Computed values

1. wurtzite CdSe: HSE06 hybrid DFT calculated E_gap 1.64 eV [measured: band gap 1.74 eV (hexagonal)]
2. Hf2LuZr [Pmm2]: PBEsol+U calculated E_gap 0.00 eV
3. NaNbO2S [P4/mmm], at 20 GPa: B3LYP+D3(BJ) calculated E_gap 2.12 eV
4. CP2V4 [P-62m], -4.5% [11-20] uniaxial strain: DFT (PBEsol) calculated E_gap 0.00 eV
5. Al3O6V [R3], biaxially strained by +1% in the (0001) plane: DFT (PBE) (remark: doubtful: the gap is so narrow that the bands may be crossed or inverted) calculated E_gap 0.13 eV
6. WMoSe2Te2 [P-6m2], +0.5% biaxial strain in the (0001) plane: HSE06@PBE (remark: doubtful: the step to a band edge, which was taken from another method's bands, may not hold here) calculated E_gap 1.22 eV
7. CdPTe3 [C2/m], biaxially strained by -4.5% in the (001) plane: HSE06@PBE (remark: doubtful: the step to a band edge, which was taken from another method's bands, may not hold here) calculated E_gap 0.57 eV
8. Bi5S9Sb, nanosheet: HSE06@PBE calculated E_gap 1.47 eV
9. AuCl, nanosheet, biaxial in-plane strain ε = +0.5%: HSE06 hybrid DFT calculated E_gap 3.47 eV
10. AgSe [F-43m]: r2SCAN meta-GGA calculated E_gap 0.00 eV
11. Ge2S2Sc2Te3 [Cm], at p = 6 GPa: WC calculated E_gap 0.22 eV
12. ε-Cu3Sn [Pmmn], -3% strain along [001], no Poisson relaxation: BLYP calculated E_gap 0.00 eV [measured: unstrained Cu3Sn (Cmcm): band gap 0 eV (metallic, no gap)]